First-principles data

compound & space group & theory & remark & estimated Ce³⁺ Stokes shift [eV] & predicted full width at half maximum of each of the two Ce³⁺ emission sub-bands at room temperature [meV] \\
\hline
rhombohedral Ca3PbSe4 & R-3m & an estimate of Ce³⁺'s light (r2SCAN+U ΔSCF and a learned potential's force constants) & - & 0.12 & 136 \\
rhombohedral C3A & R-3 & an estimate of Ce³⁺'s light (r2SCAN+U ΔSCF and a learned potential's force constants) & in a strongly distorted host & 0.38 & 265 \\
LaB3O6 & C2/c & an estimate of Ce³⁺'s light (r2SCAN+U ΔSCF and a learned potential's force constants) & - & 0.37 & 246 \\
GdClF2 & Cmcm & an estimate of Ce³⁺'s light (r2SCAN+U ΔSCF and a learned potential's force constants) & - & 0.33 & 228 \\
orthorhombic SrSbF5 & Pbcm & an estimate of Ce³⁺'s light (r2SCAN+U ΔSCF and a learned potential's force constants) & - & 0.27 & 202 \\
Ba2GaHP4O14 & P-1 & an estimate of Ce³⁺'s light (r2SCAN+U ΔSCF and a learned potential's force constants) & - & 0.25 & 200 \\
orthorhombic La2SnO5 & Pnma & an estimate of Ce³⁺'s light (r2SCAN+U ΔSCF and a learned potential's force constants) & in a strongly distorted host & 0.68 & 349 \\
YSeBr & Pmmn & an estimate of Ce³⁺'s light (r2SCAN+U ΔSCF and a learned potential's force constants) & - & 0.29 & 206 \\
Sr3(BO3)P & P63/mmc & an estimate of Ce³⁺'s light (r2SCAN+U ΔSCF and a learned potential's force constants) & - & 0.11 & 133 \\
orthorhombic BaGa2B2O7 & Cmcm & an estimate of Ce³⁺'s light (r2SCAN+U ΔSCF and a learned potential's force constants) & - & 0.09 & 120 \\
Gd2O2(CO3) & Cmcm & an estimate of Ce³⁺'s light (PBEsol ΔSCF and a learned potential's force constants) & - & 0.19 & 186 \\
monoclinic strontium gallate & P21/c & an estimate of Ce³⁺'s light (PBEsol ΔSCF and a learned potential's force constants) & - & 0.70 & 335 \\
orthorhombic BaZnGeS4 & I222 & an estimate of Ce³⁺'s light (PBEsol ΔSCF and a learned potential's force constants) & - & 0.28 & 207 \\
rhombohedral strontium orthoborate & R-3c & an estimate of Ce³⁺'s light (r2SCAN+U ΔSCF and a learned potential's force constants) & - & 0.34 & 231 \\
orthorhombic lutetium orthoaluminate & Pnma & an estimate of Ce³⁺'s light (r2SCAN+U ΔSCF and a learned potential's force constants) & - & 0.49 & 281 \\
monoclinic LiSrGaN2 & C2/m & an estimate of Ce³⁺'s light (r2SCAN+U ΔSCF and a learned potential's force constants) & - & 0.20 & 185 \\
orthorhombic Y3O4Br & Cmcm & an estimate of Ce³⁺'s light (PBEsol ΔSCF and a learned potential's force constants) & - & 0.20 & 185 \\
La9Al5Se21 & R3 & an estimate of Ce³⁺'s light (r2SCAN+U ΔSCF and a learned potential's force constants) & - & 0.18 & 165 \\
tetragonal BaCdCl4 & I41/a & an estimate of Ce³⁺'s light (r2SCAN+U ΔSCF and a learned potential's force constants) & - & 0.13 & 140 \\
orthorhombic Y3AlO6 & Cmc21 & an estimate of Ce³⁺'s light (r2SCAN+U ΔSCF and a learned potential's force constants) & - & 0.37 & 256 \\
BaThCl6 & P-6 & an estimate of Ce³⁺'s light (r2SCAN+U ΔSCF and a learned potential's force constants) & - & 0.19 & 169 \\
BaCaZnS3 & Pnma & an estimate of Ce³⁺'s light (PBEsol ΔSCF and a learned potential's force constants) & - & 0.24 & 192 \\
BaSc2O4 & C2/c & an estimate of Ce³⁺'s light (r2SCAN+U ΔSCF and a learned potential's force constants) & - & 0.81 & 358 \\
BaHf(PO4)2 & C2/m & an estimate of Ce³⁺'s light (r2SCAN+U ΔSCF and a learned potential's force constants) & - & 0.10 & 126 \\